According to PBE+D3, rhombohedral BiSbTe$_3$ in R3m (remark: doubtful: the gap is so narrow that the bands may be crossed or inverted) has a computed smallest valence-to-conduction band gap at the same k-point of 0.079 eV. At the PBE0@PBE level, elpasolite Cs$_2$LiLaI$_6$ shows a computed smallest valence-to-conduction band gap at the same k-point of 5.068 eV. At the GW (G0W0 from PBE) level, portlandite (CaH$_2$O$_2$) (+4.5% equibiaxial strain in (0001)) shows a computed smallest valence-to-conduction band gap at the same k-point of 6.444 eV. At the HSE06@PBE level, Ga2AlP3 in I-4m2 (-1% biaxial strain in the (110) plane) shows a computed smallest valence-to-conduction band gap at the same k-point of 2.409 eV. At the WC level, tetragonal TlGa$_2$P$_3$ in I-4m2 shows a computed smallest valence-to-conduction band gap at the same k-point of 0.233 eV. At the hybrid DFT (HSE06) level, marcasite-type ruthenium diarsenide shows a computed smallest valence-to-conduction band gap at the same k-point of 1.463 eV. Measurements on unstrained HfO2 (monoclinic, P21/c) find a smallest direct gap of 5.61 eV (powder, 300 K, diffuse reflectance). At the DFT-PBEsol level, polar orthorhombic hafnium oxide in Pca2$_1$ (+2.4% equibiaxial strain in (001)) shows a computed smallest valence-to-conduction band gap at the same k-point of 4.550 eV. At the HSE06@PBE level, orthorhombic SnGeSi$_2$O$_8$ in Imm2 (at 15 GPa) shows a computed smallest valence-to-conduction band gap at the same k-point of 5.173 eV. In experiments on SiO2 (P42/mnm), the optical gap is 8.75 eV (single crystal, 290 K, optical absorption threshold). According to DFT-PBE, α-cristobalite SiO2 in P41212 has a computed smallest valence-to-conduction band gap at the same k-point of 5.504 eV. At the revPBE level, MoW2O9 in Cmmm (+3% uniaxial strain along [001]) shows a computed smallest valence-to-conduction band gap at the same k-point of 1.019 eV. At the HSE06@PBE level, trigonal GeHfO$_4$ in P-3m1 (at 2 GPa) shows a computed smallest valence-to-conduction band gap at the same k-point of 4.387 eV. At the DFT-PBEsol level, cubic sodium hexafluoroindate in Fm-3m (at 10 GPa) shows a computed smallest valence-to-conduction band gap at the same k-point of 5.197 eV.